Computed values

cubic ruthenium dioxide (RuO2) (Fm-3m, #225)
functional: DFT (PBEsol)
atomic volume: 9.1 Å³/atom
experimental value: RuO2 (P42/mnm): volume = 10.45 Å³/atom (diffraction)

monoclinic CaZn3O4 (calcium zinc oxide) (Cm, #8)
functional: DFT (PBE)
atomic volume: 13.7 Å³/atom

triclinic GST (Ge2Sb2Te5) (P1, #1), P1 ordering, 50% unlike pairs
functional: PET-OMAD-S (machine-learned potential)
atomic volume: 29.7 Å³/atom

trigonal ordered Na0.5Li0.5Te (P3m1, #156)
functional: PBE+D3(BJ)-ATM
atomic volume: 27.4 Å³/atom

rhombohedral barium manganate(V) (Ba3Mn2O8) (R-3m, #166), +1.5% [0001] uniaxial strain
functional: SevenNet-l3i5 (machine-learned potential)
atomic volume: 16.4 Å³/atom
experimental value: unstrained Ba3Mn2O8 (R-3m): volume = 15.53 Å³/atom (295 K, diffraction)

hexagonal CuZn2O3 (copper zinc oxide) (P63mc, #186)
functional: MACE-MPA-0 (machine-learned potential)
atomic volume: 12.2 Å³/atom

In3Ga3As5Sb (Cm)
functional: GFN1-xTB (tight binding)
atomic volume: 25.7 Å³/atom

trigonal Sr-Mg-Bi compound SrMg2Bi2 (P-3m1, #164)
functional: DFT (PBE)
atomic volume: 32.7 Å³/atom